Calculated properties

| Crystal | Space group | System | Method | Remark | Result | experiment |
|---|---|---|---|---|---|---|
| C10H12As2O4 | P-1 | - | rVV10 | - | ΔE_f -0.27 eV atom⁻¹ | - |
| B2 ScAu | - | - | r2SCAN meta-GGA | - | V/N 19.4 Å³ per atom | volume = 19.14 Å³/atom (diffraction) |
| Ca3W2N6 | I4/mmm | +2% biaxial (001) strain at constant perpendicular cell length | DFT (PBEsol) | - | DOS within ~0.4 eV of E_F 0.094 states/eV per atom; strain energy 12.95 meV per atom; avg. in-plane stress (+ = tension) 7.731 GPa | - |
| TiPtAl2 | P4/mmm | - | RPA@r²SCAN | - | ΔE_f -0.71 eV atom⁻¹ | - |
| C2GeSi | R3m | biaxial ε_∥ = -3%, (0001) plane | r²SCAN+rVV10 | - | DOS within ~0.2 eV of E_F 0.191 states/eV per atom; strain energy 30.90 meV per atom; avg. in-plane stress (+ = tension) -14.56 GPa | - |
| Sr2Mn4Si3Ge | Amm2 | at 8 GPa | r2SCAN meta-GGA | doubtful: the cells may be in different spin or electronic states, so their differences needn't come from the stated change | magnetic moment per atom 0.92 μ_B/atom | - |
| Co3Ni2 | P-3m1 | - | DFT (PBEsol) | - | a-axis length 2.453 Å; c 19.90 Å; volumetric mass density 9.422 g/cm^3; mean nearest-neighbour distance 2.431 Å | - |
| Cd3Zn2Te5 | Cm | - | PET-OMAD-S (machine-learned potential) | - | lowest zone-center optical phonon frequency (negative if imaginary) 34.85 cm^-1 | - |